ScPtAl [Pnma]
functional: phonons alone in r2SCAN, at 300 K
electron mean free path λ at 300 K (r2SCAN): 6.9 nm

CuIn₅Te₈ [I4̄m2]
functional: HSE06
theoretical minimum direct band gap: 0.94 eV
measured: CuIn5Te8 (alloy, I-42m): band gap 0.94 eV (UV-vis absorption)

SrCuAsH [P4/nmm]
functional: r2SCAN+rVV10
net spin moment: 0.00 μB/atom

Co₈Pt [P3̄1m]
functional: r2SCAN
theoretical E_gap: 0.00 eV

cinnabar (HgS) [P3121]
functional: HSE06
theoretical minimum direct band gap: 2.26 eV
measured: band gap 2.0 eV (hexagonal, 300 K)

SrSn₄ [Cmcm]
functional: Eliashberg theory (on r2SCAN's linear response, with PBEsol's spin-orbit correction)
clean-limit coherence length (r2SCAN, with any SOC correction): 68 nm
electron–phonon coupling constant times mean square phonon energy (r2SCAN, including any spin–orbit correction): 84 meV²
logarithmically averaged phonon energy ħω_log: 7.2 meV

Ca₄YO₅ [I4/m]
functional: r2SCAN
E_f: -3.16 eV/atom

K4ZnSeS2 [P21/c], (011) surface
functional: r2SCAN
surface formation energy: 0.23 J/m2

AlNb3O6 [P6322]
functional: G0W0 from r2SCAN (with r2SCAN's spin-orbit coupling added)
theoretical min. direct gap (G0W0, incl. SOC): 2.28 eV
theoretical energy of the minimum direct gap above E_g in G₀W₀ with SO coupling: 0.19 eV

RhSn [P213], (100) surface
functional: r2SCAN
workfunction: 4.44 eV

Ir₂S₃ [Pbcn], temperature: 300
functional: Boltzmann equation in the hybrid HSE06
HSE06 lattice thermal conductivity κ_lat at 300 K, averaged over x, y and z: 40.7 W/(m·K)
LTC in the most thermally resistive direction at 300 K from the phonon Boltzmann equation at the HSE06 level: 32.79 W/(m·K)
lattice thermal conductivity anisotropy ratio κ_max/κ_min at 300 K (BTE, HSE06): 1.41
average phonon linewidth-to-frequency ratio at 300 K from the Boltzmann transport equation with HSE06: 0.21 %
off-diagonal share of the lattice thermal conductivity at 300 K in an HSE06 BTE calculation: 0.28 %

CaNiCo2O6 [C2/m], temperature: 300
functional: r2SCAN+rVV10
lattice contribution to the c-axis thermal conductivity at 300 K from Boltzmann transport theory at the r2SCAN level: 10.65 W/(m·K)

Pd₂PtCdIn₂ [Pmc2₁]
functional: PBEsol
rigidity modulus: 27 GPa
Young's modulus: 77 GPa

Ga₈Te₇Se₅ [P1]
functional: r2SCAN+rVV10
E_f: -0.50 eV/atom

K2Ge2S5·H2O [P1]
functional: HSE06
theoretical E_gap: 3.91 eV

HgCd₂ZnSe₄ [I4̄], temperature: 300
functional: r2SCAN+rVV10
largest eigenvalue of κ_lat (r2SCAN, phonon BTE, T = 300 K): 1.44 W/(m·K)
average LTC at 300 K excluding isotope scattering, from r2SCAN Boltzmann transport calculations: 1.33 W/(m·K)
relative weight of four-phonon processes in the scattering of heat-conducting phonons at 300 K from r2SCAN with van der Waals interactions: 31 %
phonon MFP at 50% of cumulative κ_L at 300 K from the Boltzmann transport equation with r2SCAN: 31.4 nm
κ_ph,a (300 K, r2SCAN BTE): 1.44 W/(m·K)
κ_lat,b (300 K, BTE, r2SCAN): 1.44 W/(m·K)

Ge₂As₃P [Cm], temperature: 300
functional: Boltzmann equation in PET-MAD, on a structure that the potential relaxed and DFT didn't
relative weight of the Wigner coherence term in κ_lat at 300 K (BTE with an ML interatomic potential): 0.31 %
4-phonon scattering normalised by total scattering for heat-transporting modes at 300 K (phonon Boltzmann equation, MLFF): 7.4 %
κ-weighted median phonon MFP (MLIP, BTE, 300 K): 112.6 nm
κ_L along a at 300 K (MLIP, BTE): 14.55 W/(m·K)
bb component of the lattice thermal conductivity tensor at 300 K (BTE with MLIP force constants): 13.60 W/(m·K)
lattice thermal conductivity along [001] at 300 K obtained by solving the BTE with MLIP force constants: 1.46 W/(m·K)

LaBi₂Al₅S₁₂ [I4₁/acd]
functional: r2SCAN
atomic volume: 21.5 Å^3/atom

U₂Cr₂C₃ [C2/m], wavelength: 633, thickness: 10
functional: PBEsol, for the best-conducting or the mean polarisation
remark: above a zero of ε1 at 0.40 eV that is too damped to count
E_pl of the lowest plasmon mode (best-conducting or average polarization): 16.72 eV

Bi₂Nb₃Te₅ [I4̄3m], temperature: 300
functional: Boltzmann equation in r2SCAN+rVV10
Tr(κ_L)/3 at 300 K from DFT (r2SCAN) and the Boltzmann transport equation: 7.04 W/(m·K)
minimum over directions of the lattice thermal conductivity κ_l at 300 K from r2SCAN Boltzmann transport: 7.04 W/(m·K)
κ_ph anisotropy ratio (max/min, 300 K, r2SCAN-BTE): 1.00
mean phonon Γ/ω at 300 K (r2SCAN BTE): 0.57 %
off-diagonal share of the lattice thermal conductivity at 300 K from r2SCAN Boltzmann transport: 2.25 %

perovskite CaIrO₃, double counting: following, bands: r2scan, kelvin: 600
functional: r2SCAN+DMFT at 600 K, paramagnetic, with an assumed rate for phonons
remark: with mostly assumed scattering
dc resistivity ρ at T = 600 K (DMFT): 173 μΩ-cm

Ba₅Pd₄S [Immm]
functional: r2SCAN
atomic volume: 31.7 Å^3/atom

ZnGaGeN₃ [P2₁]
functional: HSE06
theoretical E_gap: 3.18 eV
measured: ZnGaGeN3 (alloy, P63mc): band gap 3.03 eV (diffuse reflectance)

brookite (TiO₂), gap: HSE06, wavelength: 589, thickness: 500
functional: r2SCAN with independent particles and HSE06's gap, at long wavelengths
independent-particle refractive index in the long-wavelength limit: 2.37
static birefringence Δn (IPA): 0.080
measured: refractive index 2.58 (brookite, single crystal, at 589 nm, natural mineral), size of the birefringence 0.117 (brookite, single crystal, at 589 nm, natural mineral, gamma minus alpha)